| Compound | Symmetry | Case | observed | Theory | Result |
|---|---|---|---|---|---|
| ordered Al0.25In0.75P | P-43m | - | Al0.25In0.75P (alloy, P63mc): band gap = 2.05 eV (nanostructure, 300 K, cathodoluminescence) | PBE0 | theoretical direct gap Eg,dir 2.706 eV |
| Ag2CuTe4V | P-42m | - | - | HSE06 | theoretical direct gap Eg,dir 1.274 eV |
| O3SrZr | Pnma | sheared by +6.75% between the [010] and [100] axes | - | HSE06 | theoretical direct gap Eg,dir 5.146 eV |
| HKO2Se | P2_1/m | - | - | HSE06 | theoretical direct gap Eg,dir 4.068 eV; G_VRH 7.32 GPa; Young's modulus (Voigt–Reuss–Hill average) 18.33 GPa; Voigt-Reuss-Hill Poisson ratio ν_VRH 0.252; longitudinal wave speed cL in a polycrystal 2.836 km/s; polycrystalline shear wave velocity 1.633 km/s |
| OSn | Pca2_1 | under 2 GPa pressure | OSn (P4/nmm) at ambient pressure: smallest direct gap = 2.27 eV | HSE06 | theoretical direct gap Eg,dir 2.776 eV |
| Al2InN3 | P3m1 | under 4.5 GPa pressure | - | HSE06 | theoretical direct gap Eg,dir 2.393 eV |
| 2H-GaP | - | -2.25% biaxial strain in (11-20), no Poisson relaxation | GaP (P63mc): band gap = 2.19 eV (nanostructure, film, 10 K, photoluminescence excitation) | WC | theoretical direct gap Eg,dir 1.191 eV |
| ordered In0.8Ga0.2P | R3m | same cell size and shape as In4GaAs5 | unstrained In0.8Ga0.2P (alloy, F-43m): band gap = 1.54 eV (single crystal, 300 K, direct, absorption) | HSE06 | theoretical direct gap Eg,dir 0.709 eV |
| AuCuK2S2 | C2/m | same cell size and shape as K2AuCuSe2 | - | HSE06 | theoretical direct gap Eg,dir 2.414 eV |
| ordered ZnS0.5Te0.5 | R3m | sheared by +3.6% between the [0001] and [1-100] axes | - | DD-r2SCANH | theoretical direct gap Eg,dir 1.551 eV |
| O6PbV2 | C2/m | - | O6PbV2 (Pnma): band gap = 2.6 eV | GW (G0W0@r2SCAN) | theoretical direct gap Eg,dir 3.804 eV |
| rock-salt BaSe | Fm-3m | - | smallest direct gap = 3.66 eV (NaCl type, single crystal, 2 K, direct gap at X point) | SCAN | theoretical direct gap Eg,dir 2.455 eV |